Simulation summary

Cr2MoVN4 in P3m1, +0.8% biaxial strain in the (0001) plane
functional: HSEsol+SOC
cell volume per atom: 8.4 Å3/atom

In₆Pt in P4/mmm, No. 123
functional: HSE06 hybrid DFT
computed band gap E_g: 0.00 eV

δ-GaSe, -2% strain applied along the [112̄0] axis
functional: HSE06+D3(BJ)
computed band gap E_g: 1.95 eV
experiment: GaSe (P63mc): band gap = 3.5 eV (film, 1 layer, 77 K, scanning tunnelling spectroscopy)

TaCoRh in C2/m
functional: BEEF-vdW
electronic DOS in a window of about ±0.2 eV centered on the Fermi energy: 0.783 states/eV per atom

ordered Cs₀.₅Rb₁.₅KAs in P3m1, No. 156, at 2 GPa
functional: BEEF-vdW
cell volume per atom: 39.2 Å3/atom

OSc₆Zn₂ in Fm3̄m, No. 225, at the lattice parameters of Mg₂Sc₆O
functional: DFT (PBEsol)
electronic DOS in a window of about ±0.2 eV centered on the Fermi energy: 0.908 states/eV per atom

LaScSe2 in R-3m
functional: PET-MAD-S 1.6 (machine-learned potential)
cell volume per atom: 24.3 Å3/atom

MgSnTi₂ in P4/mmm, No. 123
functional: r2SCAN meta-GGA
phonon-limited in-plane resistivity ρ_ab at room temperature: 21.49 μΩ-cm
phonon-limited electrical resistivity ρ_c at room temperature: 49.01 μΩ-cm
electron-phonon coupling constant λ: 0.375
300 K electron mean free path: 4.527 nm

Al₃CuTi₂ in R3̄m, No. 166, (112̄0) plane strained biaxially by +0.75%
functional: r2SCAN meta-GGA
remark: without LO-TO splitting
highest optical phonon frequency at Γ: 528 cm⁻¹

AgIn₃La₂ in P3m1, No. 156, at 6 GPa
functional: WC
electronic DOS in a window of about ±0.2 eV centered on the Fermi energy: 0.459 states/eV per atom

Ga2Al3N5 in R3m, -3.6% biaxial strain in the (0001) plane
functional: DFT (PBEsol)
remark: without LO-TO splitting
highest optical phonon frequency at Γ: 868 cm⁻¹

BaN2 in I4/mmm
functional: r2SCAN meta-GGA
electron-phonon resistivity at 300 K: 15.7 μΩ-cm

AlCu₆Mg in Fm3̄m, No. 225
functional: HISS+SOC
cell volume per atom: 12.9 Å3/atom

CoMgPt₂ in C2/m, No. 12
functional: r2SCAN+rVV10
net magnetic moment μ: 0.58 μB/atom

AgIn2AsS2 in I-4m2
functional: DFT (PBEsol)
remark: without LO-TO splitting
highest optical phonon frequency at Γ: 291 cm⁻¹

B4 MgSe, biaxially strained by +3.6% in the (112̄0) plane, cell otherwise fixed
functional: DD-r2SCANH
computed band gap E_g: 4.10 eV
experiment: unstrained MgSe (zincblende, F-43m): band gap = 4.0 eV

Sn2OBr2 in C2/m
functional: r2SCAN meta-GGA
computed band gap E_g: 2.56 eV

In3Ga4P6As in R3m, on the lattice of In3Al4P6As
functional: HSE06 hybrid DFT
computed band gap E_g: 1.51 eV

AsBr₂CaClPb₂ in P4/mmm, No. 123, at the lattice parameters of Pb₂CaSbBr₂Cl
functional: HSE06 hybrid DFT
computed band gap E_g: 0.00 eV

Zr6GaSb in Pm-3, on the lattice of Ta6GaSb
functional: DFT (PBEsol)
electronic DOS in a window of about ±0.2 eV centered on the Fermi energy: 1.233 states/eV per atom

CdCr₄MnSe₈ in F4̄3m, No. 216
functional: r2SCAN meta-GGA
E_form: -0.87 eV per atom

IrAg2Co3 in P2/m
functional: DFT (PBEsol)
E_form: 0.38 eV per atom

OTi₃ in Cmmm, No. 65
functional: HSEsol
cell volume per atom: 12.9 Å3/atom
experiment: OTi3 (P-31c): volume = 13.72 Å³/atom (diffraction)

ordered Cd₀.₂₅Hg₀.₂₅Zn₀.₅S in I4̄, No. 82
functional: Stillinger-Weber (force field)
elastic modulus C44: 32.91 GPa
ν_VRH: 0.329
longitudinal sound velocity v_l (polycrystalline): 4.573 km s⁻¹
transverse elastic wave velocity in the polycrystal: 2.308 km s⁻¹
θ_D from elastic constants: 273.8 K